Computed values

formula	space group	system	lab value	method	remark	result
orthorhombic Cs2MnTe2 (cesium manganese telluride)	Ibam	-3% [010] uniaxial strain	-	LDA	-	highest spin magnetic moment among all atomic sites 4.680 μ_B
trigonal intermetallic WMo2	P-3m1	+1.2% (0001) biaxial strain	-	PBEsol	-	min. optical phonon freq. at Γ (imag. as negative) 170.8 cm⁻¹
ScCrC2	P63/mmc	-	-	PBEsol	-	DOS near E_F (about ±0.2 eV) 0.454 states/eV per atom
monoclinic CoNiGeSi	P21	-1% (001) biaxial strain	-	PBE	-	a 4.534 angstrom; b-axis length 4.513 angstrom; length of lattice vector c 4.643 angstrom; density 7.634 g/cc; mean NN distance 2.363 angstrom; shortest bond length from Ge to its first coordination sphere 2.395 angstrom
orthorhombic InGa3PAs3	Pmm2	-	-	HSE03	-	calculated E_gap 0.8 eV
Ruddlesden–Popper Sr3V2O7	-	-	-	r2SCAN	-	magnetic moment per atom 0.0 μ_B/atom
CO2	P6222	-	CO2 (Pa-3): volume 14.82 Å³/atom (150 K, diffraction)	AM05	-	average volume per atom 8 Å3/atom
monoclinic K2WO4 (potassium tungsten oxide)	C2/m	-	volume 18.36 Å³/atom (diffraction)	MACE-MPA-0 (machine-learned potential)	-	average volume per atom 20 Å3/atom
rhombohedral Hf3Zr2N5 (hafnium zirconium nitride)	R-3m	-	-	LDA	-	DOS near E_F (about ±0.2 eV) 0.294 states/eV per atom
Cu2FeGeS4	I-42m	-	a = 5.336, c = 10.522 Å (polycrystal), density 4.26 g/cm³ (tetragonal, X-ray density)	PBEsol	-	a 5.239 angstrom; length of lattice vector c 10.36 angstrom; density 4.481 g/cc; mean NN distance 2.255 angstrom
trigonal CsAu3O2 (cesium gold oxide)	P-3m1	-	-	TPSS	-	calculated smallest valence-to-conduction band gap at the same k-point 2.145 eV
orthorhombic PtNiSi2 (platinum nickel silicide)	Pmn21	shear strain of +2.25% between the [010] and [100] directions	-	SevenNet-0 (machine-learned potential)	-	strain energy 1.019 meV/atom; shear stress 1.050 GPa
trigonal LaYO3 (lanthanum yttrium oxide)	P3m1	-	-	r2SCAN	-	a 3.801 angstrom; length of lattice vector c 5.990 angstrom; density 6.111 g/cc; mean NN distance 2.329 angstrom; shortest bond length from Y to its first coordination sphere 2.229 angstrom; maximum first-shell Y–neighbour separation r_max 2.240 angstrom
Ga3AlN2P2	P3m1	-	-	PET-MAD-S 1.6 (machine-learned potential)	-	c44 56.87 GPa; Poisson's ratio (Hill) 0.267; Vickers hardness (empirical model) 9.826 GPa; longitudinal acoustic velocity (polycrystalline average) 6.800 km/s; shear sound speed (polycrystalline) 3.836 km/s; Debye temperature from elastic constants 511.6 K
tetragonal HfTiO4 (hafnium titanium oxide)	P4/nbm	-1.6% (001) biaxial strain	-	PBEsol	doubtful	effective mass of electrons 1.51 m₀
cubic RbCdCl3	Pm-3m	on the lattice of CsCdCl3	-	HSE06	-	calculated smallest valence-to-conduction band gap at the same k-point 3.232 eV
GeTe	-	free-standing 2D crystal	-	PBEsol	-	E_vac − E_VBM 4.1 eV
orthorhombic Sr2OBr2	Cmmm	-	-	SevenNet-0+D3(BJ) (machine-learned potential)	-	ΔH_f -2.5 eV/atom
2H-SiC	-	-1.5% (10-10) biaxial strain	-	PBEsol	-	strain energy 8.314 meV/atom; average in-plane stress (tensile positive) -8.697 GPa
cubic ScTe (scandium telluride)	Fm-3m	-	-	r2SCAN+SOC	without LO-TO splitting	highest phonon wavenumber at q = 0 (without LO–TO splitting) 199 cm⁻¹
SbNbC2	-	free-standing 2D crystal	-	HSE06@PBE	doubtful	E_vac − E_VBM 6.1 eV
orthorhombic Tm3Cr11C4 (thulium chromium carbide)	Cmmm	-	-	PBE	-	a 5.212 angstrom; b-axis length 8.776 angstrom; length of lattice vector c 9.774 angstrom
InN	F-43m	-	InN (P63mc): nanoindentation hardness 8.8 GPa (295 K, nanoindentation on the basal faces); InN (wurtzite, P63mc): Debye temperature 660 K (calorimetric, calorimetry)	LDA	-	Vickers hardness (empirical model) 8.278 GPa; longitudinal acoustic velocity (polycrystalline average) 5.568 km/s; shear sound speed (polycrystalline) 2.768 km/s; Debye temperature from elastic constants 375.4 K
orthorhombic HfTa2TiSi4 (hafnium tantalum titanium silicide)	Pmmm	pressurized to 10 GPa	-	PBE	-	DOS near E_F (about ±0.2 eV) 0.445 states/eV per atom
Na3BiSe3	P213	at 0.5 GPa	-	PBE+D3(BJ)	-	effective mass of electrons 0.87 m₀
SnPt2S6 (tin platinum sulfide)	-	free-standing 2D crystal	-	r2SCAN	-	electron affinity 4.5 eV
CuInSe2 (copper indium selenide)	-	free-standing 2D crystal, using the CuInTe2 cell parameters	-	PBEsol+D3(BJ)	-	electron affinity 4.2 eV
trigonal Cd3S2Te	P3m1	-3% (0001) biaxial strain	-	CHGNet 0.3.0 (machine-learned potential)	-	average volume per atom 28 Å3/atom
cubic Y6InGaC2 (yttrium indium gallium carbide)	Fm-3m	-	-	PET-MAD-S 1.6 (machine-learned potential)	-	ΔH_f -0.7 eV/atom
BaFCl	P4/nmm	-1.5% biaxial strain in the (100) plane	-	GLLB-SC	-	hole effective mass (harmonic mean over directions) 1.816 m₀
rhombohedral LaAlO3	-	-	electronic permittivity 4.51 (perovskite, single crystal, FTIR reflectivity with factorized TO-LO fit), refractive index 2 (single crystal, at 611 nm)	PBEsol	-	min. optical phonon freq. at Γ (imag. as negative) 26.42 cm⁻¹; ε_∞ (isotropic average) 4.755; orientationally averaged refractive index in the long-wavelength limit 2.180; n_e − n_o -0.018
hexagonal La2O2S	-	shear strain of +4.5% between the [11-20] and [1-100] directions	-	PBE	without LO-TO splitting	highest phonon wavenumber at q = 0 (without LO–TO splitting) 394 cm⁻¹